First-principles data

cubic CuSnBi in F-43m, no. 216 by LDA → C<sub>11</sub> 114.8 GPa, C<sub>12</sub> 53.89 GPa, C<sub>44</sub> -1.29 GPa
cubic Cu<sub>2</sub>Si in Fm-3m, no. 225, constrained to the Cu<sub>2</sub>Ge lattice by r2SCAN → lowest q = 0 optical phonon frequency ν<sub>opt</sub> (minus sign if imaginary) 134.2 cm-1
V6RhGa in Pm-3 by r2SCAN → formation energy per atom -0.31 eV/atom
cubic magnesium germanide by HSEsol → theoretical band gap E<sub>g</sub> 0.48 eV; vs observed: band gap = 0.54 eV (polycrystal)
orthorhombic BaAg<sub>2</sub>MoS<sub>4</sub> in I222, no. 23 by PBEsol+DMFT (remark: not the ground state) → highest long-lived on-site d-electron moment in the paramagnetic (PM) phase 1.628 μ_B, max. d-shell μ<sub>inst</sub> 2.181 μ_B
rhombohedral Na<sub>2</sub>ScO<sub>6</sub>Br in R-3, no. 148 by DD-r2SCANH → theoretical band gap E<sub>g</sub> 4.03 eV
monoclinic IrSnSe in P2<sub>1</sub>/c, no. 14 by SOGGA11 → directionally averaged hole effective mass (harmonic mean) 0.321 m0
hexagonal NiSn in P6<sub>3</sub>/mmc, no. 194, uniaxial strain ∥ [0001]: -0.75% by r2SCAN → unit cell dimension a 3.956 Å, lattice parameter c 5.005 Å, crystallographic density D<sub>x</sub> 8.686 g cm⁻³, average nearest-neighbor distance 2.553 Å, shortest Sn–neighbor distance in the first coordination shell 2.604 Å, distance from Sn to its farthest first-shell neighbor 2.604 Å; vs observed: unstrained NiSn (NiAs type, P63/mmc): a = 4.048, c = 5.123 Å
monoclinic ScIn<sub>2</sub>S<sub>4</sub>Br in C2/m, no. 12 by r2SCAN → lowest q = 0 optical phonon frequency ν<sub>opt</sub> (minus sign if imaginary) -114.9 cm-1
cubic V<sub>2</sub>MoCu in Fm-3m, no. 225 by PBEsol+SOC → theoretical band gap E<sub>g</sub> 0.00 eV
orthorhombic Rh<sub>3</sub>PtAl<sub>4</sub> in Pmmm, no. 47 by N12 → formation energy per atom -1.03 eV/atom
tetragonal K<sub>2</sub>CaMgAs<sub>2</sub> in P-4m2, no. 115 by PET-OMat-S (machine-learned potential) → bulk modulus B<sub>0</sub> 24 GPa
SrO3 in Aea2 by TASK → directionally averaged hole effective mass (harmonic mean) 2.198 m0
monoclinic Mg<sub>2</sub>ZrS<sub>3</sub>O in Cm, no. 8 by r2SCAN → ε<sub>∞</sub> (isotropic average) 4.645, direction-averaged n(0) 2.155
monoclinic In<sub>4</sub>Al<sub>2</sub>NAs<sub>5</sub> in Pm, no. 6 by MACE-MPA-0 (machine-learned potential) → lowest q = 0 optical phonon frequency ν<sub>opt</sub> (minus sign if imaginary) 44.58 cm-1
monoclinic Mg<sub>3</sub>O<sub>2</sub>Se in Cc, no. 9 by SevenNet-l3i5 (machine-learned potential) → bulk modulus B<sub>0</sub> 68 GPa